Calculated properties

At the PBE level, Er4V4Al7 (I4/mmm) shows an atomic volume of 20 Å3/atom.
According to PBE+D3(BJ)-ATM, SiC (I-4m2) (biaxial ε_∥ = +1%, (001) plane) has an atomic volume of 11 Å3/atom. When unstrained SiC (R3m) is measured, the volume is 10.33 Å³/atom (diffraction).
At the PBEsol level, TiP-type MoC shows an atomic volume of 10 Å3/atom.
According to PBE+U, Cs2CoC2O6 (Fdd2) has an atomic volume of 19 Å3/atom.
At the PBEsol level, ZrTaNb2N4 (R-3m) shows an atomic volume of 11 Å3/atom.
At the MACE-MPA-0 (machine-learned potential) level, ordered NiSi0.25Ge0.75 (R3) shows an atomic volume of 13 Å3/atom.
According to LAK, wurtzite InAs has an atomic volume of 30 Å3/atom. When InAs (F-43m) is measured, the volume is 27.79 Å³/atom (diffraction).
At the revTPSS level, ordered Cd0.5Zn0.5O (R3m) shows an atomic volume of 14 Å3/atom.
According to PBEsol, In2GaAlSbAs3 (Cm) has an atomic volume of 27 Å3/atom.
According to CHGNet 0.3.0 (machine-learned potential), Sc2In2AlN5 (C2/m) (ε_[010] = -0.75%, uniaxial) has an atomic volume of 12 Å3/atom.
At the r2SCAN level, cubic perovskite CsMgF3 shows an atomic volume of 15 Å3/atom.
According to PBE, Zr2InS3 (P-3m1) has an atomic volume of 22 Å3/atom.